DFT results

MgTlO6Br (space group P312) by DFT-PBEsol => mean atomic volume 11.6 Å³ per atom
MoPt3Cu2 (space group P4/mmm), +1% biaxial strain parallel to (001) by PET-OMAD-S (machine-learned potential) => mean atomic volume 13.9 Å³ per atom
HfPt (space group Pmma) by DFT-r2SCAN => mean atomic volume 18.1 Å³ per atom; vs experimental value: HfPt (Pm-3m): volume = 16.85 Å³/atom (diffraction)
BaTiSe3 (space group Pm-3m) by HISS => mean atomic volume 25.3 Å³ per atom